Within DFT (PBE), tetragonal Ba₂AlTaO₆ (#123) is found to have a bulk elastic modulus of 154 GPa.
CrB-type HfPt was studied in r2SCAN meta-GGA, where its lowest ω_opt(Γ) (< 0 if imaginary) equals 89.75 cm-1.
When Ag (Fm-3m) at ambient pressure is measured, the volume is 16.87 Å³/atom (diffraction). Within LAK, Ag (Fm-3m) (at 4.5 GPa) is found to have a cell volume per atom of 18.4 Å³ per atom.
PbSn (P63/mmc) was studied in DFT (PBE) (remark: without LO-TO splitting), where its ω_max(Γ) equals 96 cm-1.